Calculated properties

GFN1-xTB (tight binding) gives Ga2InP3 (#36) (ε_[100] = -1%, uniaxial) an energy relative to the unstrained structure of 0.729 meV/atom and a stress along the uniaxial loading direction (positive for tension) of -1.021 GPa.
r2SCAN+rVV10 predicts that PbSn (R-3m) (started as R3m) has a relative energy vs. the P4/mmm polymorph of -0.85 meV/atom.
RPBE predicts that Fe2BiAlO6 (#146) (ε_[0001] = +3%, uniaxial) has a largest local magnetic moment (spin contribution) of 3.655 Bohr magnetons.
MS2 predicts that Co8Ta3Mo (#156) (remark: doubtful: it includes the strain energy of another functional's geometry) has a formation enthalpy of -0.13 eV atom⁻¹.
non-SCC DFTB (tight binding) predicts that wurtzite SiC (input structure: wurtzite (B4)) has a V/N of 10.6 Å³/atom. In the lab, it shows a volume of 10.34 Å³/atom (diffraction).
HSEsol gives Y2Ba3O6 (#139) a calculated minimum direct band gap of 3.994 eV.
LDA gives KTaO3 (R-3) a hole effective mass mh* harmonically averaged over directions of 1.971 m0.
PBEsol gives ordered InTe0.5S0.5 (#46) ((001)-plane biaxial strain: -1.2%) an a-axis lattice constant of 6.660 Å, a b of 8.030 Å, a lattice parameter c of 8.173 Å, a theoretical density of 5.916 g/cm³, a mean distance to the closest neighbouring atom of 2.782 Å and a min. Te–1NN distance of 2.817 Å.
r2SCAN predicts that TiLa2SnO6 (#148) has a V/N of 14.4 Å³/atom.
PBEsol predicts that NiPtSi2 (#31) (ε_[010] = -1.5%, uniaxial) has a V/N of 13.4 Å³/atom.
PET-OMat-S (machine-learned potential) predicts that Al2Ag3Ni3 (#25) ((001)-plane biaxial strain: -1%) has a V/N of 14.1 Å³/atom.
LDA predicts that Co6TaAl (#123) has a theoretical density of 10.76 g/cm³, a mean distance to the closest neighbouring atom of 2.449 Å, an a-axis lattice constant of 3.544 Å, a lattice parameter c of 6.902 Å and an Al-site bond length averaged over the 12 nearest neighbours of 2.455 Å.
revPBE+D3(BJ) gives a nanosheet of ordered Mg0.5Cd0.5Cl2 (in-plane εxx = εyy = +0.75%) a calculated E_gap of 4.52 eV.
B3LYP predicts that WSeTe (Cmc21) (remark: doubtful: it includes the strain energy of another functional's geometry) has a ΔE relative to the Pnnm configuration of 21.53 meV/atom.
PBE gives V2SiN2S2 (P-6m2) (-2.4% biaxial strain in the (0001) plane) an energy relative to the unstrained structure of 22.01 meV/atom and an average in-plane normal stress (+ tensile, − compressive) of -13.05 GPa.
PBE gives ordered SrHf0.5Zr0.5O3 (#87) a formation enthalpy of -3.30 eV atom⁻¹.
PBEsol gives AlScO3 (#146) (-1.5% biaxial (0001) strain at constant perpendicular cell length) a mean distance to the closest neighbouring atom of 1.912 Å, a min. Sc–1NN distance of 1.972 Å and a longest Sc bond length in the first coordination shell of 2.193 Å.
HSE06 gives ordered HfSn0.5Ge0.5O4 (#71) ((001)-plane biaxial strain: -2.4%) a calculated minimum direct band gap of 3.886 eV.
PBE+D3(BJ) predicts that NbWS3Te (#156) has a formation enthalpy of -0.84 eV atom⁻¹.
rSCAN gives TaScBa2O6 (#25) a me* of 0.60 m0.
rev-vdW-DF2 predicts that ordered Si0.5Ge0.5S0.25Se1.75 (#8) has a formation enthalpy of -0.25 eV atom⁻¹.
PBEsol gives Ti2GdNaO6 (#121) a calculated E_gap of 2.09 eV.
LDA gives a nanosheet of ordered Sn0.5Ge0.5Te (in-plane εxx = εyy = +2%) (remark: doubtful) an electron affinity (EA) of 3.55 eV.
rev-vdW-DF2 predicts that ordered Sn0.5Si0.5TeF (#31) has a calculated minimum direct band gap of 0.626 eV.
PBE+D3(BJ) gives W3VS7Se (P3m1) (+2.4% biaxial strain in the (0001) plane) an a-axis lattice constant of 3.243 Å, a lattice parameter c of 23.89 Å, a theoretical density of 6.912 g/cm³, a mean distance to the closest neighbouring atom of 2.419 Å, a min. S–1NN distance of 2.369 Å and a longest S bond length in the first coordination shell of 2.426 Å.
PBEsol predicts that ordered Hf0.25Ti0.75Si0.75Ge0.25 (#6) ((010)-plane biaxial strain: +0.8%) has a density of states within about 0.2 eV of the Fermi energy of 0.299 states/eV per atom, an energy relative to the unstrained structure of 1.422 meV/atom and an average in-plane normal stress (+ tensile, − compressive) of 2.119 GPa.
GFN1-xTB (tight binding) predicts that Nb (+2% biaxial (001) strain at constant perpendicular cell length) has an energy relative to the unstrained structure of 11.19 meV/atom and an average in-plane normal stress (+ tensile, − compressive) of 3.848 GPa.
MACE-MPA-0 (machine-learned potential) gives ordered Sn0.5Ge1.5SiN4 (#6) ((001)-plane biaxial strain: +3%) a V/N of 13.0 Å³/atom.
PET-OMat-S (machine-learned potential) gives Nb3Ru3CN5 (#99) a V/N of 10.5 Å³/atom.
GLLB-SC predicts that ordered Al0.5In0.5GaO3 (#164) ((0001)-plane biaxial strain: +1%) (remark: doubtful) has a hole effective mass mh* harmonically averaged over directions of 2.019 m0.
PBE gives a nanosheet of ordered GeS0.5Se0.5 (in-plane εxx = εyy = +1%) (remark: doubtful: it relaxed to a cell whose proportions differ from the given one's by over 8%) an electron affinity (EA) of 3.58 eV.
MACE-MPA-0 (machine-learned potential) predicts that ordered PbSn2S0.5Se2.5 (#8) (ε_[001] = -1.5%, uniaxial) has an energy relative to the unstrained structure of 0.717 meV/atom and a stress along the uniaxial loading direction (positive for tension) of -0.543 GPa.